Calculated properties

formula & space group & case & lab value & theory & mean atomic volume [Å³/atom] \\
\hline
lead(II) titanate (PbTiO3) & P4mm, no. 99 & +2.4% biaxial strain in the (100) plane & unstrained PbTiO3 (P4mm): volume 12.63 Å³/atom (diffraction) & DFT (LDA) & 12.4 \\
Ag1 Cu1 Mg1 & Imma, no. 74 & -2% uniaxial strain along [010] & - & DFT (PBEsol) & 16.2 \\
C1 Ge2 Si1 & P3m1, no. 156 & -1.5% biaxial strain in the (0001) plane & - & PET-MAD-S 1.6 (machine-learned potential) & 16.0 \\
C2 Hf1 W1 & P4/mmm, no. 123 & - & - & DFT (PBE) & 11.3 \\
FeGa3 & P42/mnm & -1.2% biaxial strain in the (001) plane & unstrained FeGa3 (P42/mnm): volume 16.12 Å³/atom (diffraction) & PET-OMat-S (machine-learned potential) & 15.9 \\
Ge5 Si4 Sn1 & R3m, no. 160 & - & - & DFT (LDA) & 22.5 \\
Ru3 Si2 & P-6m2, no. 187 & - & - & DFT (PBEsol) & 14.4 \\
BaSrTi2O6 & Amm2 & +2% biaxial strain in the (001) plane & - & DFT (PBEsol) & 12.6 \\